Computed values

Crystal	Space group	System	Theory	Result	measured
S3ScY2	P-3m1	-	r2SCAN, for the best-conducting or the mean polarisation	energy of the lowest-lying plasmon mode for the most conducting or the mean polarization 3.01 eV	-
Cu3SiSe4	I-42m	(110) surface	DFT-r2SCAN	specific surface energy 0.49 J/m²	-
Ba2Bi2O2Te3	C2/m	gap: HSE06, wavelength: 1550, thickness: 500	DFT-r2SCAN	calculated E_P at the smallest direct gap 1.61 eV	-
Au4Ba3La	P4/mmm	-	DFT-r2SCAN	volume per atom 30.4 Å³/atom	-
B2 ScAl	Pm-3m	(210) surface	DFT-r2SCAN	specific surface energy 1.56 J/m²	-
MgV4W5	P4/mmm	-	DFT-r2SCAN	ΔE_f 0.16 eV atom⁻¹	-
CrCuSe2	R3m	-	DFT-r2SCAN	net magnetic moment μ 0.00 μB per atom	-
GeNiSc2	P21/m	-	DFT-r2SCAN	crystal density 5.15 g cm⁻³; energy relative to competing phases 32 meV per atom; E_coh 4.89 eV atom⁻¹; N(E_F) 0.17 per eV per atom	-
zincblende BeTe	-	-	DFT-r2SCAN	high-frequency dielectric constant 6.88; lowest optical phonon frequency at Γ 455 cm⁻¹; highest phonon frequency at Γ with the non-analytical term correction 496 cm⁻¹	electronic permittivity = 6.9
Y3Bi2Te	Immm	-	r2SCAN+rVV10	spectral width of the transparent region above the lowest plasmon frequency 0.01 eV; width of the photon-energy interval showing hyperbolic behaviour 0.00 eV; C* (CIE L*C*h) 2; L* 67; CIE a* -1; yellowness (b*) -2	-
calcite-type BO3V	-	temperature: 300	DFT-HSE06	four-phonon scattering fraction for heat-carrying phonons at 300 K (BTE, HSE06) 3.2 %; κ-weighted median phonon MFP (HSE06, BTE, 300 K) 45.6 nm	-
KO3V	Pbcm	-	DFT-r2SCAN	volume per atom 15.7 Å³/atom	volume = 15.87 Å³/atom (diffraction)